DFT results

TaPtSSe3 in P3m1, neutral Se vacancy (site 3 of 3), 24-atom cell by OFR2 => density of states within about 0.4 eV of the Fermi level 0.411 states/eV per atom
1T-SiTe2 in P-3m1, Br substituting for Te, 1 in 18 by rev-vdW-DF2 => density of states within about 0.4 eV of the Fermi level 0.455 states/eV per atom
BaCu₂Si in R3̄m, no. 166, Li replacing Cu (LiCu), 1 in 16 by vdW-DF-C09 => density of states within about 0.4 eV of the Fermi level 0.440 states/eV per atom
Ti2IrRh9 in P4/mmm, neutral Rh vacancy (site 2 of 4), 48-atom cell by hybrid DFT (HSE06) => density of states within about 0.4 eV of the Fermi level 0.626 states/eV per atom
YCoAl5 in P4/mmm by DFT (r2SCAN) => density of states within about 0.4 eV of the Fermi level 0.283 states/eV per atom
Ag₃AsO₄ in P4̄3n, no. 218, Zn replacing Ag (ZnAg), 1 in 12 by DFT (r2SCAN) => density of states within about 0.4 eV of the Fermi level 0.052 states/eV per atom
Ni₅AgIn₉ in P31m, no. 157, Cd replacing In (CdIn) (next to 1 Ag, 6 In and 4 Ni), 5.56% Cd by hybrid DFT (HSE06) => density of states within about 0.4 eV of the Fermi level 0.252 states/eV per atom
In5Se8 in I-4m2 by r2SCAN+SOC (remark: doubtful: the cells may differ in a second way, such as a distortion that only some of them made, so their differences needn't come from the stated change) => density of states within about 0.4 eV of the Fermi level 0.596 states/eV per atom
Ta₃Nb₂TiC₆ in P1, no. 1, neutral C self-interstitial (Cᵢ), 24-atom cell by r2SCAN-L => density of states within about 0.4 eV of the Fermi level 0.321 states/eV per atom
LaScCu₄ in Cmmm, no. 65, Ni replacing Cu (NiCu), 1 in 16 by r2SCAN+rVV10 => density of states within about 0.4 eV of the Fermi level 0.643 states/eV per atom
Nb3V2C2N3 in P3m1, Mo substituting for Nb (site 1 of 3), 1 in 12 by BEEF-vdW => density of states within about 0.4 eV of the Fermi level 0.509 states/eV per atom
Y2Zn5Si in P21/m, neutral Zn vacancy (5-fold site), 32-atom cell by N12 => density of states within about 0.4 eV of the Fermi level 0.419 states/eV per atom
Pd₄Ag₂Cu₃ in C2/m, no. 12, neutral interstitial H atom (Hᵢ), 36-atom cell by r2SCAN+SOC => density of states within about 0.4 eV of the Fermi level 0.429 states/eV per atom
WC-type WN, Re replacing W (ReW), 1 in 18 by r2SCAN+SOC => density of states within about 0.4 eV of the Fermi level 0.409 states/eV per atom
Ba₄Ru₄AsP₃ in I4mm, no. 107 by hybrid DFT (HSE06) => density of states within about 0.4 eV of the Fermi level 0.449 states/eV per atom, energy of mixing from BaRuP and BaRuAs in the P4/nmm structure 1.553 meV/atom
Y2Co4Si3P in P4mm by DFT (r2SCAN) => density of states within about 0.4 eV of the Fermi level 0.524 states/eV per atom, largest spin moment on one atom 0.678 μB
VMoN2 in P-6m2 by HISS => density of states within about 0.4 eV of the Fermi level 0.371 states/eV per atom
A15 Mo₃Al in Pm3̄n, no. 223 by DFT (r2SCAN) => density of states within about 0.4 eV of the Fermi level 0.414 states/eV per atom
Sn₂S₃Te in P1, no. 1, Se replacing Te (SeTe) (site 1 of 2), 1 in 4 by DFT-LDA => density of states within about 0.4 eV of the Fermi level 0.146 states/eV per atom
C15 LaAl₂, Pb replacing Al (PbAl), 1 in 32 by DFT (r2SCAN) => density of states within about 0.4 eV of the Fermi level 0.511 states/eV per atom
Zr₅C₂N₃ in I4/mmm, no. 139, neutral N vacancy (VN) (site 1 of 2), 50-atom cell by r2SCAN+rVV10 => density of states within about 0.4 eV of the Fermi level 0.255 states/eV per atom
CaY₂ZrP₄ in P2/m, no. 10, Ti replacing Zr (TiZr), 1 in 4 by hybrid DFT (HSE06) => density of states within about 0.4 eV of the Fermi level 0.101 states/eV per atom
BaPt₃As in C2/c, no. 15 by hybrid DFT (HSE06) => density of states within about 0.4 eV of the Fermi level 0.320 states/eV per atom
Ba₂PtZn₂ in C2/m, no. 12, Ni replacing Pt (NiPt), 1 in 6 by HSE03 => density of states within about 0.4 eV of the Fermi level 0.593 states/eV per atom
Hf₄ZnN₂S in P6̄m2, no. 187, neutral N vacancy (VN), 32-atom cell by DFT (r2SCAN) => density of states within about 0.4 eV of the Fermi level 0.396 states/eV per atom
LaMn7O12 in Im-3 by PBEsol+U => density of states within about 0.4 eV of the Fermi level 0.150 states/eV per atom, spin polarisation near the Fermi level 100 %, largest spin moment on one atom 4.028 μB [measured: LaMn7O12 (C2/m): ordered moment = 3.86 μB (for Mn, the largest, on the A-site manganese, at 1.5 K, by neutron diffraction, on a powder)]
WPt6Ag in P4/mmm, Mg substituting for Ag, 1 in 4 by r2SCAN+SOC => density of states within about 0.4 eV of the Fermi level 0.603 states/eV per atom
Ge₁₃C in I4̄m2, no. 119, neutral Ge vacancy (VGe) (site 6 of 7), 28-atom cell by BEEF-vdW => density of states within about 0.4 eV of the Fermi level 0.220 states/eV per atom
In3Se2 in R-3m, S substituting for Se, 1 in 14 by DFT (PBEsol) => density of states within about 0.4 eV of the Fermi level 0.291 states/eV per atom
Ni₇Ge in P6̄m2, no. 187 by AM05 => density of states within about 0.4 eV of the Fermi level 1.408 states/eV per atom, spin polarisation near the Fermi level -36.77 %, largest spin moment on one atom 0.542 μB
HfSbTe in C2/m, no. 12, neutral Sb vacancy (VSb), 30-atom cell by DFT (PBEsol) => density of states within about 0.4 eV of the Fermi level 0.302 states/eV per atom
La₄SbN₂ in P2₁/m, no. 11 by HISS => density of states within about 0.4 eV of the Fermi level 0.463 states/eV per atom